DFT results

Calculations on a (110) slab of K2RuBr6 (potassium ruthenium bromide) (space group C2/m, No. 12) (11.7 Å film) with v2-sregTM yield a CBM depth below vacuum of 5.65 eV.
Calculations on CsRbOsO4 (cesium rubidium osmium oxide) (space group I-4, No. 82) with r²SCAN yield a volume of 26.9 Å³/atom.
Calculations on Ta2IrAl3 (space group P63/mmc) with BEEF-vdW yield a DOS near EF (about ±0.4 eV) of 0.539 states/eV per atom.
Calculations on Mg3La (space group P63/mmc) with sX-LDA yield a DOS near EF (about ±0.2 eV) of 0.898 states/eV per atom.
Calculations on scandium(III) telluride (space group R-3, No. 148) with PBEsol yield a bulk modulus B0 of 38 GPa.
With HSE06, we obtain for a (110) slab of Sc-Pd compound ScPd (space group Cmcm, No. 63) (9.4 Å film) a computed electronic band gap of 0.00 eV. As measured, bulk ScPd (CsCl type, Pm-3m) has a band gap of 0 eV (a metal, no gap).
Calculations on the Sr-Y-In compound SrY4In5 (space group P4/mmm, No. 123) with r²SCAN yield an a-axis lattice constant of 3.820 Å, a unit-cell edge length c of 19.01 Å, a density of 6.088 g cm⁻³, a nearest-neighbor distance averaged over all atoms of 3.273 Å and a shortest interatomic contact of 3.235 Å.
Calculations on the Hf-Ta compound Hf2Ta3 (space group C2/m, No. 12) with r²SCAN yield a volume of 19.6 Å³/atom.
With SevenNet-0 (machine-learned potential), we obtain for Sn substituting for Sb (10-fold site) in Ni5Sb2 (space group P-1) (1 in 8) (remark: doubtful) an energy of substitution of -0.12 eV.
With PBEsol, we obtain for InGa3N4 (space group I-42m) a computed electronic band gap of 0.97 eV. In experiments on In0.25Ga0.75N (alloy, wurtzite, P63mc), the band gap is 2.71 eV (film, spectroscopic ellipsometry).
Calculations on the In-Sn compound In3Sn (space group P4/mmm, No. 123) with PBEsol yield a DOS near EF (about ±0.4 eV) of 0.490 states/eV per atom.
Calculations on neutral antisite arsenic on the antimony sublattice in AlAs5Ga6Sb2 (space group I-4m2, No. 119) (28-atom cell, from the pure elements) with SevenNet-l3i5 (machine-learned potential) yield an energy of formation of -0.53 eV.
Calculations on NbW2B6 (niobium tungsten boride) (space group R-3m, No. 166) with r²SCAN yield a density of 10.84 g cm⁻³, a nearest-neighbor distance averaged over all atoms of 1.948 Å, an a-axis lattice constant of 5.302 Å, a unit-cell edge length c of 9.923 Å, a mean Nb–neighbor distance (12 nearest neighbors) of 2.430 Å and a mean W–neighbor distance (12 nearest neighbors) of 2.419 Å.
With r²SCAN, we obtain for GaAl2P3 (space group C2221) a volume of 20.5 Å³/atom.
Calculations on a gallium-on-palladium substitution in Pd-In compound Pd3In7 (space group Im-3m, No. 229) (1 in 12) with r²SCAN yield an a-axis lattice constant of 9.529 Å, a mean distance between the dopant and its 9 nearest neighbours of 2.900 Å and a relative change in volume per atom of 0.936 %.
With r²SCAN+SOC, we obtain for the neutral scandium vacancy in Sc6Sn2O (scandium tin oxide) (space group Fm-3m, No. 225) (36-atom cell, from the pure elements) (remark: doubtful: it includes the strain energy of another functional's geometry) an energy of formation of 0.72 eV.
Calculations on a (11-20) slab of B3GaN3P (space group P3m1, No. 156) (7.2 Å film) with PET-OMAD-S (machine-learned potential) yield a surface formation energy of 0.24 J m⁻².
With r²SCAN, we obtain for CuNiZn2Si (copper nickel zinc silicide) (space group P2/m, No. 10) a density of 7.036 g cm⁻³, a nearest-neighbor distance averaged over all atoms of 2.397 Å, an a-axis lattice constant of 5.048 Å, a length of lattice vector b of 3.901 Å, a unit-cell edge length c of 6.737 Å and an angle between the a and c axes of the conventional cell of 90.19 deg.
Calculations on a (110) slab of CLa6N2 (space group P-1, No. 2) (9.2 Å film) with PBEsol yield an E_vac − EF of 2.63 eV.
With HSE06, we obtain for the (110) surface of V2WRh (space group P4/mmm) (6.4 Å film) (remark: doubtful: it includes the strain energy of another functional's geometry) a surface formation energy of 2.82 J m⁻².
Calculations on the Ir-Rh-Pt compound Ir2Rh3Pt2 (space group C2/m, No. 12) with PBEsol yield a volume of 14.1 Å³/atom.
Calculations on the (001) surface of CdTe (space group Pnma) (15.3 Å film) with PBEsol yield an IP of 5.24 eV. When CdTe (F-43m) is measured, the ionisation energy is 5.9 eV (photoemission threshold).
With PBEsol, we obtain for a titanium-on-aluminum substitution (site 9 of 9) in ordered In0.1Al0.9Sb (space group P1, No. 1) (1 in 18) an energy of substitution of 1.13 eV.
With LDA, we obtain for the (11-20) surface of TiPtGa (space group P63/mmc) (8.7 Å film) an E_vac − EF of 5.09 eV.